rocksalt lead monoselenide (Fm-3m)
functional: LAK
V/N: 31.7 Å3/atom
expt.: volume = 28.67 Å³/atom (298 K, diffraction)

CaAlSiH (P3m1), -3% biaxial strain parallel to (0001)
functional: DFT (PBEsol)
elastic tensor component C13: 34.40 GPa
elastic tensor component C33: 67.47 GPa
elastic tensor component C44: 44.25 GPa
energy relative to the unstrained structure: 18.25 meV atom⁻¹
mean in-plane stress (negative in compression): -6.002 GPa
Hill-averaged Poisson ratio: 0.234

VNb3N4 (P-6m2), on the lattice of VW3N4
functional: r2SCAN meta-GGA
DOS within ~0.2 eV of E_F: 0.095 states/eV per atom

zincblende cadmium(II) telluride (F-43m)
functional: DFT (PBEsol)
G_H: 13.89 GPa
Young's modulus (Voigt–Reuss–Hill average): 37.48 GPa
elastic tensor component C11: 52.61 GPa
elastic tensor component C12: 35.93 GPa
elastic tensor component C44: 19.55 GPa
Hill-averaged Poisson ratio: 0.349
expt.: shear modulus = 13.9 GPa (polycrystal), Young's modulus = 38.1 GPa (literature aggregate value), C11 = 55.7 GPa (zincblende), C12 = 36.8 GPa (cubic, single crystal), C44 = 20.18 GPa (zinc blende, 298 K), Poisson's ratio = 0.4

hexagonal diamond elemental silicon (P63/mmc), +0.75% shear deformation between [1-100] and [11-20]
functional: DFT (PBEsol)
minimum optical phonon frequency ω_min at the Γ point (imaginary modes negative): 93.65 cm⁻¹
directionally averaged lattice thermal conductivity κ_L at room temperature: 96.50 W/m-K
lattice thermal conductivity κ_⊥ (normal to c) at room temperature: 103.8 W/m-K
lattice thermal conductivity parallel to c (300 K): 81.99 W/m-K
isotropic average of the lattice thermal conductivity tensor at room temperature in the absence of isotopic disorder: 101.0 W/m-K
expt.: unstrained Si (Fd-3m): thermal conductivity = 150 W/(m K) (bulk); unstrained Si (diamond cubic, Fd-3m): thermal conductivity = 150 W/(m K) (300 K)

zincblende beryllium selenide (F-43m), at p = 10 GPa
functional: r2SCAN meta-GGA
calculated smallest direct gap: 5.539 eV
expt.: BeSe (zincblende, F-43m) at ambient pressure: smallest direct gap = 5.5 eV (direct gap at zone centre)

B2 RuGa (Pm-3m)
functional: r2SCAN meta-GGA
V/N: 13.5 Å3/atom
expt.: volume = 13.64 Å³/atom (diffraction)

face-centered tetragonal indium metal, +1.5% biaxial strain parallel to (001)
functional: r2SCAN meta-GGA
V/N: 26.6 Å3/atom
expt.: unstrained In (I4/mmm): volume = 25.49 Å³/atom (diffraction)

InAl2PAs2 (I-4m2)
functional: PET-OMat-S+D3(BJ) (machine-learned potential)
remark: without LO-TO splitting
highest-frequency Γ mode without LO–TO splitting: 404 cm⁻¹

Heusler TiCu2Al
functional: DFT (PBEsol)
V/N: 13.2 Å3/atom
expt.: volume = 13.66 Å³/atom (diffraction)

cubic lutetium dihydride
functional: PET-OMAD-S (machine-learned potential)
bulk modulus K: 110 GPa

LaRu2P2 (I4/mmm)
functional: r2SCAN meta-GGA
DOS within ~0.2 eV of E_F: 0.514 states/eV per atom
free-carrier plasma energy averaged over all directions: 4.358 eV
ħω_p,ab: 3.892 eV
bare c-axis plasma frequency ω_p,c: 5.166 eV
product of resistivity and electron mean free path, averaged over directions: 13.86 10⁻¹⁶ Ω m²
basal-plane resistivity scaling figure of merit (ρ_0λ): 18.64 10⁻¹⁶ Ω m²

cubic aluminium arsenide, in the GaAs lattice
functional: DFT (PBEsol)
average nearest-neighbour interatomic distance: 2.453 angstrom
mean Al-site bond distance (CN = 4): 2.453 angstrom

MgBe (Pmma)
functional: DFT (PBEsol)
crystallographic density D_x: 1.891 g/cm³
average nearest-neighbour interatomic distance: 2.533 angstrom
Be–neighbour distance averaged over the 12 closest atoms: 2.726 angstrom
Mg–neighbour distance averaged over the 12 closest atoms: 2.783 angstrom

Be2C (Fm-3m), +1.5% biaxial strain in the (001) plane
functional: DFT-LDA
calculated smallest direct gap: 3.775 eV

GeSiC2 (P-6m2)
functional: PBE+D3(BJ)
elastic tensor component C13: 0.24 GPa
elastic tensor component C33: 33.05 GPa
elastic tensor component C44: 9.00 GPa
Hill-averaged Poisson ratio: 0.243

AlBNP (P3m1), +1.6% biaxial strain parallel to (0001)
functional: DFT (PBEsol)
energy relative to the unstrained structure: 7.525 meV atom⁻¹
mean in-plane stress (negative in compression): 6.519 GPa

LuPdGe (P63mc)
functional: MACE-MPA-0 (machine-learned potential)
minimum optical phonon frequency ω_min at the Γ point (imaginary modes negative): 83.67 cm⁻¹

rocksalt zirconium(III) nitride (Fm-3m), at p = 4 GPa
functional: DFT (PBE)
calculated E_g: 0.00 eV
expt.: ZrN (Fm-3m) at ambient pressure: band gap = 0 eV (a metal, no gap)

hcp metallic silver, ε_[1-100] = +1%, uniaxial
functional: revPBE
V/N: 18.3 Å3/atom
expt.: unstrained Ag (P63/mmc): volume = 17.81 Å³/atom (diffraction)

wurtzite cadmium monosulfide (P63mc)
functional: DFT (PBEsol)
G_H: 17.31 GPa
Young's modulus (Voigt–Reuss–Hill average): 47.50 GPa
elastic tensor component C11: 86.07 GPa
elastic tensor component C12: 52.78 GPa
elastic tensor component C13: 45.42 GPa
expt.: shear modulus = 15 GPa (hexagonal, polycrystal, 293 K), Young's modulus = 41 GPa (polycrystal, 298 K), C11 = 84.31 GPa (B4 (α-ZnS type), 300 K), C12 = 52.1 GPa (hexagonal (6mm), single crystal), C13 = 51 GPa

Zn3S2Se (I-4m2)
functional: Stillinger-Weber (force field)
V/N: 20.9 Å3/atom

RbLiS (P4/nmm)
functional: DFT (PBEsol)
average electron effective mass: 0.31 mₑ

D022 vanadium trialuminide (I4/mmm), at p = 6 GPa
functional: r2SCAN meta-GGA
remark: doubtful
DOS within ~0.2 eV of E_F: 0.149 states/eV per atom

rock-salt BaSe (Fm-3m), at 6 GPa
functional: DFT-LDA
V/N: 30.8 Å3/atom
expt.: BaSe (Fm-3m) at ambient pressure: volume = 35.94 Å³/atom (diffraction)

Ca2Pd2Mg (Immm)
functional: PET-OMAD-S (machine-learned potential)
G_H: 25.89 GPa
Young's modulus (Voigt–Reuss–Hill average): 67.50 GPa
Hill-averaged Poisson ratio: 0.303
longitudinal wave velocity of the polycrystalline aggregate: 4.381 km/s
transverse sound velocity v_t of the polycrystalline aggregate: 2.327 km/s
Debye temperature from elastic constants: 276.1 K

HfAl3B8 (P6/mmm)
functional: PET-OMAD-S (machine-learned potential)
Debye temperature from elastic constants: 742.5 K

Sc3PbS4 (Pm-3m)
functional: DFT (PBEsol)
bulk modulus K: 90 GPa

AuCu3-type YIn3 (Pm-3m), at 6 GPa
functional: PW91
DOS within ~0.2 eV of E_F: 0.439 states/eV per atom

zinc-blende SiGe (F-43m), -1.6% biaxial strain in the (001) plane
functional: B3LYP
calculated smallest direct gap: 3.170 eV

CoB (cobalt monoboride) (Pnma)
functional: PET-OMAD-S (machine-learned potential)
V/N: 7.5 Å3/atom
expt.: volume = 7.86 Å³/atom (diffraction)

zincite (zinc monoxide)
functional: DFT (PBEsol)
formation energy per atom: -1.49 eV per atom
expt.: formation enthalpy = -348.28 kJ/mol, or -1.8048 eV/atom (zincite, 298 K)